First-principles data

1. V2AtCl5 [Pm]: r2SCAN+U+rVV10 d_NN(V–Cl) 2.38 Å, d_NN(V–At) 2.81 Å
2. Sr2ScGaO5 [No. 36]: r²SCAN Ga quadrupolar coupling magnitude 27.3 MHz, highest pure quadrupole resonance frequency of gallium 14.4 MHz
3. CmTeCl [P4/nmm]: r2SCAN+rVV10 conduction-band density-of-states effective mass 0.24 m0, effective density of states in the conduction band at 300 K 2.9e+18 cm⁻³, energy offset of the next same-spin conduction band 1.24 eV, absolute energy difference between the majority- and minority-spin conduction band edges 0.41 eV, hole eff. mass 0.37 m0, hole DOS mass m_dh 0.73 m0
4. La2Mg3Co2Al [No. 8]: r²SCAN elastic modulus c46 3.9 GPa
5. Tl3Bi(PO4)2 [No. 164]: r²SCAN energy separation between the two highest valence bands 0.04 eV
6. Y5NiRh4 [No. 123]: r²SCAN ΔH_f -0.76 eV/atom
7. CaPd4In2Ga [No. 166]: r²SCAN Ca 3d partial density of states at the Fermi level per eV per Ca atom 0.26, Pd 4d partial density of states at the Fermi level per eV per Pd atom 0.20, In 5s partial density of states at the Fermi level per eV per In atom 0.088, In 5p partial density of states at the Fermi level per eV per In atom 0.37, Ga 4s partial density of states at the Fermi level per eV per Ga atom 0.062, Ga 4p partial density of states at the Fermi level per eV per Ga atom 0.24
8. CeCoGe [No. 129]: r²SCAN average QTAIM charge of Ce 1.26 e, average QTAIM charge of Co -0.32 e, average QTAIM charge of Ge -0.95 e
9. Ca2CoPoO6 [No. 14]: r2SCAN+U volume per atom 12.5 Å³/atom
10. Rb2KYbF6 [No. 14]: r²SCAN conduction-band density-of-states effective mass 30 m0, effective density of states in the conduction band at 300 K 4.2e+21 cm⁻³, energy offset of the next same-spin conduction band 0.00 eV, absolute energy difference between the majority- and minority-spin conduction band edges 3.85 eV, hole DOS mass m_dh 39 m0, VB effective density of states at 300 K 6.2e+21 cm⁻³
11. Li4GeIrO6 [No. 5]: r²SCAN mean atomic spin moment of iridium including its induced spin density 1 Bohr magnetons
12. Th2Ni17 [No. 194]: r²SCAN volume per atom 12.5 Å³/atom [observed: volume = 13.00 Å³/atom (diffraction)]
13. ZnVO(SeO3)2 [P21/c]: r2SCAN+U ΔH_f -1.50 eV/atom
14. C16H17ClO4 [No. 2]: r2SCAN+rVV10 number of 3p electrons per chlorine atom in filled states 5.1, occupied Cl 3p band center relative to the valence band maximum -3.73 eV
15. Sr2Pd3AgSn4 [P-4m2]: r²SCAN worst-axis resistivity scaling figure of merit ρ_0 × λ 31.6 ×10⁻¹⁶ Ω m²
16. MnPtSi [P-6m2]: r²SCAN number of 3d electrons per manganese atom in filled states 5.6, DOS-weighted average of E − E_F over occupied Mn 3d states -3.27 eV, number of 5d electrons per platinum atom in filled states 9.0, DOS-weighted average of E − E_F over occupied Pt 5d states -4.55 eV, number of 3p electrons per silicon atom in filled states 3.1, DOS-weighted average of E − E_F over occupied Si 3p states -4.64 eV